## CdPbSeTe [P3m1], on the lattice of CdHgSeTe
GGA-PBE results
remark: without LO-TO splitting
highest zone-center phonon frequency: 183 cm⁻¹

## BiK6SbO8 [P2]
MACE-MPA-0 (machine-learned potential) results
remark: without LO-TO splitting
highest zone-center phonon frequency: 567 cm⁻¹

## rutile TiO2 [P42/mnm]
revPBE results
volume: 10.8 Å³ per atom
observed: volume 10.41 Å³/atom (diffraction)

## Ga13Nb5 [Cmmm], -2% uniaxial strain along [001]
GGA-PBE results
volume: 16.2 Å³ per atom
observed: unstrained Ga13Nb5 (Cmmm): volume 15.99 Å³/atom (diffraction)

## magnesium tin nitride (MgSnN2) [R-3m]
PW91 results
calculated band gap: 0.00 eV
observed: MgSnN2 (alloy, Fm-3m): band gap 2.3 eV

## rock salt lead(II) telluride
GW (G₀W₀@PBE) results
calculated band gap: 0.99 eV
observed: band gap 0.31 eV (cubic, 298 K)

## In2Sc3N5 [R-3m]
PET-OMAD-S (machine-learned potential) results
lowest optical phonon at the zone centre (negative if imaginary): 85.50 cm⁻¹

## Sr3PCl3 [Pm-3m]
GGA-PBEsol results
formation energy: -2.07 eV per atom

## YSc2N3 [P-3m1]
r²SCAN results
lowest optical phonon at the zone centre (negative if imaginary): 149.2 cm⁻¹

## Ga7Mn3Sc [C2]
GGA-PBE results
largest spin moment on one atom: 2.730 μB

## PbBr2 [P42/mnm]
GGA-PBEsol results
remark: without LO-TO splitting
highest zone-center phonon frequency: 149 cm⁻¹

## Ca2SnTiO6 [Amm2]
GGA-PBE results
mean electron effective mass: 1.21 electron masses

## Ba2CeMoS6 [P4/mmm]
GGA-PBE results
spin polarisation near the Fermi level: 42.83 %
largest spin moment on one atom: 0.882 μB

## Sn2Cu2Au3Ag [Pm], +1.5% biaxial strain in the (001) plane
GGA-PBE results
lattice constant a: 5.591 Å
lattice constant b: 4.318 Å
lattice constant c: 6.390 Å
density: 11.73 g/cm³
mean distance to the nearest neighbour: 2.726 Å
shortest distance from Ag to its first shell of neighbours: 2.756 Å

## Cd2AsPTe6 [P31m]
PBE+D3(BJ) results
formation energy: -0.01 eV per atom

## Fe2Mn [Fmmm], +1.6% biaxial strain in the (010) plane
MEAM (force field) results
energy relative to the unstrained cell: 5.275 meV/atom
mean in-plane stress, positive in tension: 4.302 GPa

## sodium nitrite (NaNO2) [Imm2], -1% uniaxial strain along [010]
PBEsol+D3 results
energy relative to the unstrained cell: 0.235 meV/atom
uniaxial stress, positive in tension: -0.530 GPa

## B20 manganese silicide
r²SCAN results
net magnetic moment: 0.98 μB per atom
observed: saturation moment per atom 0.2 μB (cubic B20, single crystal, SQUID magnetometry)

## IrCoAl2 [Fm-3m], +2% uniaxial strain along [111], other dimensions held
GGA-PBEsol results
mean distance to the nearest neighbour: 2.536 Å
shortest distance from Al to its first shell of neighbours: 2.535 Å
longest distance from Al to its first shell of neighbours: 2.593 Å

## ZnBeS2 [R3m]
DFT-LDA results
hole mass (harmonic mean over directions): 0.459 m_e

## GaAlYN3 [P3m1], on the lattice of YScGaN3
GGA-PBE results
hole mass (harmonic mean over directions): 0.490 m_e

## CuMg5O6 [Cm]
GGA-PBEsol results
formation energy: -2.31 eV per atom

## InGaPAs [R3m]
PBE+D3(BJ) results
bulk modulus: 66 GPa

## PbV3 [Pm-3n], on the lattice of V3Ge
DFT-LDA results
density of states within about 0.2 eV of the Fermi level: 1.375 states/eV per atom